Calculated properties

## BaSr2MgSi2O8 in P-3m1
r2SCAN+rVV10 results
formation energy: -3.33 eV per atom

## Hg5S2SeTe2 in #160
PET-OMat-S (machine-learned potential) results
volume: 31.6 Å³ per atom

## TiNiSi4 in #166
DFT-PBEsol results
density of states within about 0.2 eV of the Fermi level: 0.354 states/eV per atom
shear modulus (Hill average): 80.80 GPa
Young's modulus (Hill average): 203.7 GPa
elastic constant C11: 229.5 GPa
elastic constant C12: 112.0 GPa
elastic constant C13: 73.46 GPa

## wolframite-type NiWO4, under biaxial strain of -0.75% in the (010) plane
DFT-HSE06 results
remark: not the ground state
lattice constant a: 4.580 Å
lattice constant b: 5.715 Å
lattice constant c: 4.866 Å
density: 7.993 g/cm³
mean distance to the nearest neighbour: 1.862 Å
shortest distance from Ni to its first shell of neighbours: 2.032 Å
experimental value: NiWO4 (monoclinic wolframite, P2/c): a = 4.599, c = 4.907 Å (diffraction, on the paper's own axes)

## GaGeTe in #12, uniaxial strain ε = +0.75% along [100]
r2SCAN+rVV10 results
energy relative to the unstrained cell: 0.433 meV/atom
uniaxial stress, positive in tension: 0.670 GPa

## K2RbYI6 in #146
DFT-PBEsol results
computed band gap: 3.57 eV

## Rb2Li2CaZnSe4 in #21
r2SCAN+D3(BJ)-ATM results
hole mass (harmonic mean over directions): 0.967 m_e

## YTlGeI6 in P312
DFT-PBEsol results
elastic constant C13: 10.81 GPa
elastic constant C33: 14.66 GPa
elastic constant C44: 6.96 GPa
Poisson's ratio (Hill average): 0.332
longitudinal speed of sound in a polycrystal: 2.117 km/s
transverse speed of sound in a polycrystal: 1.062 km/s